DFT results

1. In2AlP3 (space group I-4m2): HSE06 volume 24 Å³ per atom
2. tetragonal NbMnMg30O32 (space group P4/mmm): Boltzmann equation in r²SCAN+U (remark: without scattering by spins) ratio of the lattice thermal conductivity in r2SCAN+U at 300 K in the best direction to that in the worst 1.04, lattice thermal conductivity in r2SCAN+U at 300 K in the worst direction 19.77 W/(m K), mean lattice thermal conductivity at 300 K by the Boltzmann equation in r2SCAN+U 20.31 W/(m K)
3. rhombohedral AlFe5Mn2 (space group R-3m), double counting: fixed, bands: r2scan, kelvin: 600: r²SCAN+DMFT at 600 K with a fixed double counting, paramagnetic, with an assumed rate for phonons resistivity at 600 K by DMFT 133 μΩ cm, Seebeck coefficient at 600 K by DMFT 4.4 μV/K
4. cubic Mo4ZrHf (space group F-43m): Eliashberg theory (on r²SCAN's linear response, with PBEsol's spin-orbit correction) Sommerfeld coefficient γ in r2SCAN, with any correction for spin-orbit coupling 8.90 mJ/(mol K²), superconducting temperature by anisotropic Eliashberg theory in r2SCAN, with any correction for spin-orbit coupling 0.0 K, electron-phonon coupling λ 0.28, superconducting temperature by isotropic Eliashberg theory 0.0 K, product of λ and the phonons' mean square energy in r2SCAN, with any correction for spin-orbit coupling 126 meV², logarithmic mean energy of the phonons that couple in r2SCAN, with any correction for spin-orbit coupling 18.8 meV
5. CsCl-type RhSc: r2SCAN phonon-limited resistivity at 300 K along the best direction in r2SCAN, with any correction for spin-orbit coupling 3.64 μΩ cm
6. hexagonal Rh3LaB2 (space group P6/mmm): r2SCAN volume 14 Å³ per atom [lab value: volume 13.63 Å³/atom (diffraction)]
7. orthorhombic Ga3SiCN3 (space group Pmn2_1), temperature: 300: r2SCAN lattice thermal conductivity along c at 300 K by the Boltzmann equation in r2SCAN 123.27 W/(m K)
8. pyrochlore dysprosium stannate: r2SCAN formation energy -2.9 eV per atom [lab value: formation enthalpy -3072 kJ/mol (drop solution calorimetry with the oxides' enthalpies)]
9. rhombohedral Ti4ScN5 (space group R-3m), spin-orbit: if heavy: isotropic Eliashberg theory in r²SCAN superconducting temperature by isotropic Eliashberg theory 8.5 K
10. trigonal BiGeTe3 (space group P-31m): AMSET without the carriers' screening of phonons (r²SCAN's bands fitted to HSE06's, with spin-orbit coupling) share of polar phonons in the pure crystal's scattering of electrons at 600 K 95 %, ratio of the best axis's peak power factor with electrons at 600 K by AMSET to the worst axis's at that doping 4.8, peak power factor with electrons at 600 K by AMSET along the best axis 6.3 μW/(cm K²), conductivity with 10¹⁹ electrons per cm³ at 600 K by AMSET 261 S/cm, mobility with 10¹⁹ electrons per cm³ at 600 K by AMSET 160 cm²/(V s)
11. monoclinic CuV2P3O12 (space group C2): r²SCAN+U formation energy -2.3 eV per atom
12. hexagonal SnY3N2 (space group P6_3/mmc): Ziman's formula (on r²SCAN's electron-phonon coupling, with PBEsol's spin-orbit correction) rise of the phonon-limited resistivity with temperature at 300 K 0.368 % per K